Computed values

## Al2NiY (Cmcm)
revPBE results
lattice constant a: 4.080 Å
b-axis lattice constant: 10.342 Å
c-axis lattice parameter: 6.921 Å

## AsKSe2 (Cc)
vdW-DF2 results
lattice constant a: 8.080 Å
b-axis lattice constant: 10.706 Å
c-axis lattice parameter: 13.416 Å
lattice parameter β: 110.04 deg

## GaInO3 II
r2SCANh results
lattice constant a: 3.310 Å
c-axis lattice parameter: 12.007 Å
observed: a = 3.31, c = 12.039 Å (diffraction)

## Heusler Co2FeGe (Fm-3m)
MS2 results
lattice constant a: 5.688 Å
observed: a = 5.738 Å

## zinc-blende beryllium sulphide (F-43m)
r2SCAN+D3 results
lattice constant a: 4.843 Å
observed: a = 4.85 Å (zincblende, 298 K)

## niobium tin carbide MAX phase
MS2 results
lattice constant a: 3.247 Å
c-axis lattice parameter: 13.851 Å
observed: a = 3.241, c = 13.802 Å (211 MAX phase)

## lithiophilite (LMP)
BLYP results
lattice constant a: 10.656 Å
b-axis lattice constant: 6.184 Å
c-axis lattice parameter: 4.823 Å
observed: a = 10.456 Å (olivine, powder XRD, on the paper's own axes)

## Se4Sn2Sr (Fdd2)
r2SCAN0 results
remark: it relaxed far from the starting structure
lattice constant a: 21.264 Å
b-axis lattice constant: 21.124 Å
c-axis lattice parameter: 15.565 Å
observed: a = 21.892, b = 21.893, c = 13.547 Å (293 K, diffraction, on the paper's own axes)

## tricobalt tetrasulfide (Co3S4) (Fd-3m)
DFT (PBEsol) results
lattice constant a: 9.148 Å
observed: a = 9.399 Å (cubic)

## sodium molybdate (Na2MoO4) (Fd-3m)
DFT (PBE) results
lattice constant a: 9.221 Å
observed: a = 9.109 Å (298 K, time-of-flight neutron powder diffraction)

## cubic cesium tin trichloride (Pm-3m)
DFT (r2SCAN) results
lattice constant a: 5.570 Å
observed: a = 5.589 Å (powder XRD)

## sursassite (Al3H3Mn2O14Si3)
DFT (LDA) results
lattice constant a: 8.539 Å
b-axis lattice constant: 5.686 Å
c-axis lattice parameter: 9.507 Å
lattice parameter β: 109.13 deg

## alpha-Ta5Si3 (I4/mcm)
HSE06+D3 results
lattice constant a: 6.430 Å
c-axis lattice parameter: 11.727 Å
observed: a = 9.88, c = 5.06 Å (β, W5Si3 type)

## barium nickel tantalate (Ba3NiTa2O9) (P-3m1)
r2SCAN0 results
lattice constant a: 5.736 Å
c-axis lattice parameter: 7.057 Å
observed: a = 5.755, c = 7.075 Å (diffraction)

## AlB2-type MnB2 (P6/mmm)
r2SCAN+rVV10 results
lattice constant a: 3.002 Å
c-axis lattice parameter: 3.008 Å
observed: a = 3.007, c = 3.037 Å (AlB2 type)

## chalcopyrite zinc tin phosphide
RPBE results
lattice constant a: 5.761 Å
c-axis lattice parameter: 11.538 Å
observed: a = 5.65, c = 11.3 Å